Simulation summary

| formula | space group | case | functional | remark | result | observed |
|---|---|---|---|---|---|---|
| HgCdSr4As4 | Cm | +1% biaxial strain in the (001) plane, other dimensions held | HSE06 | - | computed smallest direct gap 0.820 eV; energy relative to the unstrained cell 2.013 meV/atom; mean in-plane stress, positive in tension 1.084 GPa | - |
| ZnRu2Y3 | P4/mmm | - | LDA | - | density of states within about 0.2 eV of the Fermi level 0.674 states/eV per atom | - |
| IrNaSe2 | P-3m1 | - | r2SCAN | - | energy of formation -0.76 eV per atom | - |
| Fe2DyO6 | P-31m | - | CHGNet 0.3.0 (machine-learned potential) | without LO-TO splitting | top optical phonon 576 cm⁻¹ | - |
| C6H4ClNO2 | P1 | at 4 GPa | r²SCAN+D3(BJ) | - | volume 9.2 Å³ per atom | C6H4ClNO2 (P1) at ambient pressure: volume 11.08 Å³/atom (90 K, diffraction) |
| CSi9 | Imm2 | - | HSE06 | doubtful | computed smallest direct gap 0.408 eV | - |
| Mn2CaNP | Cmcm | - | PBEsol | - | lattice constant a 3.561 Å; lattice constant b 10.29 Å; lattice constant c 6.743 Å; density 5.242 g/cm³; mean distance to the nearest neighbour 2.017 Å; mean distance from P to its 6 nearest neighbours 2.307 Å | - |
| CaGa3Al | I4mm | - | r²SCAN+D4 | - | volume 19.9 Å³ per atom | - |
| Cd2RbCsP2 | P4mm | - | GW (G₀W₀@PBEsol) | - | computed smallest direct gap 1.097 eV | - |
| enargite (Cu3AsS4) | - | +0.5% biaxial strain in the (100) plane | MACE-MPA-0 (machine-learned potential) | - | lowest optical phonon at the zone centre (negative if imaginary) 58.30 cm⁻¹ | - |
| Hf2MgO5 | Cmcm | - | r2SCAN | - | highest zone-centre vibration of the computed cell 745.8 cm⁻¹ | - |
| Sn2ZrS4Se2 | Cm | - | SCAN+rVV10 | - | computed band gap 0.69 eV | - |
| ZnYMgCa | P4mm | - | LAK | - | mean Fermi velocity 3.608 10⁵ m/s | - |
| Al3NiTa2 | R-3m | - | EAM (force field) | doubtful: it relaxed to a cell whose proportions differ from the given one's by over 8% | lowest optical phonon at the zone centre (negative if imaginary) -49.02 cm⁻¹ | - |
| Co7Ti | Fm-3m | - | r2SCAN | doubtful | net moment 1.31 μB per atom | - |
| alpha-Ti | - | -2% uniaxial strain along [0001] | LDA | - | volume 16.0 Å³ per atom | unstrained Ti (P63/mmc): volume 17.66 Å³/atom (diffraction) |
| Fe2BiSbO8 | Immm | - | HISS | not the ground state | net moment 0.83 μB per atom | - |
| HfFeF6 | R-3m | - | r2SCAN | doubtful: the run may have ended in a false, metastable or unconverged electronic or spin state | lowest optical phonon at the zone centre (negative if imaginary) -660.3 cm⁻¹ | - |
| Cs2SbF5 | Cmcm | - | HSE06 | - | computed band gap 6.13 eV | - |
| WZr4 | P-1 | - | PBEsol | - | density of states within about 0.4 eV of the Fermi level 1.264 states/eV per atom | - |
| Cr6S | P-31m | - | r²SCAN+rVV10 | - | energy of formation 0.58 eV per atom | - |
| K2Tl3InI6 | C2 | - | HLE16 | doubtful | mean electron mass 0.65 electron masses | - |
| Sc2CS | R3m | +1% biaxial strain in the (0001) plane | HSE06 | - | computed smallest direct gap 1.444 eV | - |
| ScRbO2 | P6_3/mmc | -2% uniaxial strain along [1-100] | r2SCAN | - | static permittivity 16.0 | - |